formula  symmetry  system  experiment  functional  remark  computed band gap [eV]
HfMgO3  R32, rhombohedral  -  -  PBE0@PBE  -  7.34
AlGaB2N4  Amm2, orthorhombic  -1% uniaxial strain along [100]  -  HSE06@PBE  -  4.28
GaInO3  R-3, rhombohedral  +0.8% uniaxial strain along [0001]  unstrained GaInO3 (β-Ga2O3 type, C2/m): band gap = 3.3 eV (approximate)  DFT (PBEsol)  -  1.72
beta-Ag2Te  P21/c  -1.5% biaxial strain in the (001) plane  unstrained Ag2Te (P21/c): band gap = 0.06 eV  DFT-LDA  -  0.00
Al2ScIn2N5  R3m, rhombohedral  on the lattice of In2GaAl2N5  -  DFT (PBEsol)  -  1.29
MoWS2Se2  P-6m2, hexagonal  +1% biaxial strain in the (0001) plane  MoWS2Se2 (alloy, P63/mmc): optical gap = 1.74 eV (nanostructure, UV-Vis absorbance)  GW (G₀W₀@PBE)  -  0.89
PdFe2CoNi8  P4/mmm  -  -  DFT (PBE)  -  0.00
B2 NaCl  Pm-3m, cubic  -  NaCl (NaCl type, Fm-3m): band gap = 8.5 eV  GW (G₀W₀@PBEsol)  -  6.61
WC  F-43m  -  WC (P-6m2): band gap = 0 eV (a metal, no gap)  DFT-LDA  -  0.00
ferroelectric LiNbO3  R3c  -  optical gap = 3.7 eV (298 K)  BLYP  -  3.26
Pt2FeCuF12  P-1, triclinic  -2.25% uniaxial strain along [100], other dimensions held  -  AM05  -  0.00
HgBr  I4/mmm, tetragonal  +2.25% shear strain between [110] and [001]  -  HSE06@PBE  doubtful: the k-points may have missed a band edge, or a crossing of bands  2.70
2H-ZnS  -  -1% biaxial strain in the (0001) plane  unstrained ZnS (2H, P63mc): band gap = 3.91 eV (2 K, gap at Gamma)  PBE0@PBE  -  4.14
NiI2  C2/m, monoclinic  -  band gap = 1.58 eV (7 K, photocurrent spectroscopy)  r²SCANh  doubtful: the k-points may have missed a band edge, or a crossing of bands  2.12
ordered Ge0.625Si0.375  P3m1, trigonal  -  -  DFT-LDA  doubtful: the gap is so narrow that the bands may be crossed or inverted  0.09
GaGe  P63/mmc, hexagonal  on the lattice of SnGe  -  DFT (PBE)  -  0.00
TaBiTe4  P-6m2, hexagonal  -  -  LAK  -  0.00
Al2GaIn4P7  R3m, rhombohedral  at 0.5 GPa  -  DFT (PBEsol)  -  0.86
ordered Ge0.9375Si0.0625  Pm, monoclinic  -4.5% uniaxial strain along [010], other dimensions held  -  GFN1-xTB (tight binding)  -  0.00
Ta2CSi  Pmmn, orthorhombic  at 12 GPa  -  DFT (PBEsol)  -  0.00
InBN2  P3m1, trigonal  -  -  r²SCANh  -  1.86
TiSiO4  C2, monoclinic  +1.5% biaxial strain in the (001) plane  -  DFT (PBEsol)  -  3.78
RbH  Fm-3m, cubic  on the lattice of KH  -  GW (G₀W₀@PBE)  -  4.93
CrN  I4/mmm, tetragonal  +1.5% shear strain between [110] and [001]  -  DFT-LDA  -  0.00